We ran r2SCAN meta-GGA on V2MgO4 [#141] and found that its largest spin moment on one atom is 1.755 μB. In experiments on it, the ordered moment is 0.7 μB (for V, neutron diffraction).